Calculated properties

At the HSE06 hybrid DFT level, the point defect As(Se) in Janus SnSSe (11.1% As) (remark: doubtful: the moment doesn't fit the electron count, so bands are partly filled on this k-mesh) shows a calculated max. energy gap near EF of 0.830 eV, a calculated HOMO-LUMO energy gap ΔEHL of 0.000 eV, a total spin magnetic moment of the cell of 0.503 μB and a largest on-site spin moment of 0.113 μB. When SnSSe (alloy, P-3m1) is measured, the band gap is 1.59 eV (nanostructure, diffuse reflectance).
At the r2SCAN meta-GGA level, W substituting for Ti in TiH (space group Fm-3m) (1 in 16) shows a near-Fermi-level density of states (DOS, window half-width ≈ 0.4 eV) of 0.710 states/eV per atom.
At the HSE06@PBE level, a Cd₃S₂Se(010) slab (space group Imm2) (6.3 Å film) shows a CBM depth below vacuum of 3.92 eV.
At the DFT (PBE) level, a (100)-oriented film of CrO₂ (about 9 Å thick, with S for the outermost O) shows a total magnetic moment per atom of 0.67 μB per atom.
According to HSE06 hybrid DFT, ordered InP₀.₅As₀.₅ (space group R3m) has a calculated smallest direct gap of 0.586 eV.
According to PET-OMAD-S+D3(BJ) (machine-learned potential), MoSeTe (space group P6₃mc) has a C44 of 29.31 GPa and an isotropic Poisson ratio (VRH) of 0.265.
At the DFT (PBEsol) level, a sheet of GeAsSe shows a calculated max. energy gap near EF of 1.907 eV and a calculated HOMO-LUMO energy gap ΔEHL of 1.907 eV.
At the PBE+D3(BJ) level, a Sb₂POCl(100) slab (space group P4/nmm) (5.8 Å film) shows a near-Fermi-level density of states (DOS, window half-width ≈ 0.2 eV) of 0.184 states/eV per atom.